Formula; Symmetry; System; Theory; Remark; Result; experiment
Ti2TaMo3; P3m1; -; r2SCAN; -; ρ0λ along c 8.225 10⁻¹⁶ Ω m²; -
LiAlSe2; P-4m2; -; r²SCAN+D3(BJ); -; computed band gap 2.90 eV; LiAlSe2 (Pna21): band gap 3.6 eV (powder, optical band gap)
YAu2Sn; I4/mmm; -; r2SCAN; -; "electronic density of states near the Fermi level (within about 0.2 eV) 0.309 states/eV per atom; ⟨vF⟩ 10.88 10⁵ m/s; ħω_p (directional average) 6.778 eV; basal-plane Drude plasma energy ħω_p 6.788 eV; free-carrier plasma energy in the c direction 6.758 eV; ρ × λ (directional average) 11.88 10⁻¹⁶ Ω m²"; -
As2Ga7P3Sb2; #160; [11-20]–[0001] shear strain: +2.4%; HISS; -; "computed minimum direct energy gap 0.682 eV; E_strain 1.889 meV atom⁻¹; shearing stress 1.094 GPa"; -
D022 Al3Ta; #139; [100]–[001] shear strain: +0.75%; EAM (force field); -; frequency of the lowest Γ-point optical mode (negative values denote imaginary frequencies) 111.5 cm-1; -
InVO4; Cmcm; +1.5% biaxial strain in the (100) plane; DD-r²SCANH; -; computed band gap 5.89 eV; -
Be3CdS7Zn3; #160; -; HISS; -; computed band gap 3.46 eV; -
PbTe; #194; +2.4% biaxial strain in (11-20), no Poisson relaxation; rev-vdW-DF2; -; frequency of the lowest Γ-point optical mode (negative values denote imaginary frequencies) -55.79 cm-1; -
Na2HgSiS2Se2; Fmm2; -; PET-OMAD-S (machine-learned potential); -; frequency of the lowest Γ-point optical mode (negative values denote imaginary frequencies) 29.64 cm-1; -
AgMgRuSi; #216; -; r2SCAN; doubtful: two programs disagree under PBEsol; electron-phonon coupling constant λ 0.653; -
NTi6; #162; -; LDA; -; volume 14.5 Å³ per atom; -
GaAl2As3; Immm; -; WC; -; computed band gap 0.00 eV; -
N2ScY; #59; under biaxial strain of +0.75% in the (001) plane; N12; -; "E_strain 1.634 meV atom⁻¹; average of the two in-plane principal stresses (tension taken as positive) 3.028 GPa"; -
Ta5Rh2; I4/mmm; -; LDA; -; electronic density of states near the Fermi level (within about 0.2 eV) 0.979 states/eV per atom; -
NiAs-type AlP; #194; -; HSE06; -; frequency of the lowest Γ-point optical mode (negative values denote imaginary frequencies) 182.8 cm-1; -
Hg3PbS5Zn; #160; -; MS1; -; volume 26.5 Å³ per atom; -
GeSn3; #67; -; PBEsol; -; volume 33.5 Å³ per atom; -
Mg2N3P; #36; under biaxial strain of +1% in the (100) plane; r2SCAN; without LO-TO splitting; highest Γ-point phonon frequency 1000 cm-1; -
Hf3MgN4; #221; -; r2SCAN; without LO-TO splitting; highest Γ-point phonon frequency 546 cm-1; -
In2Al4Sb3As3; P3m1; -; HSE06; -; computed band gap 0.36 eV; -
Au2GeSiSr2; #99; -; HISS; -; electronic density of states near the Fermi level (within about 0.2 eV) 0.445 states/eV per atom; -
rhombohedral FeLaO3; #167; uniaxial strain ∥ [0001]: -3%; HSE06; -; largest single-site spin moment (m_max) 4.179 Bohr magnetons; unstrained FeLaO3 (Pnma): ordered moment 4.6 μB (for Fe)
Ag2O4Rb2Th; #12; -; PBEsol; -; volume 19.1 Å³ per atom; -
CoIrW; #44; -; HSE06; doubtful: it relaxed to a cell whose proportions differ from the given one's by over 8%; volume 13.9 Å³ per atom; -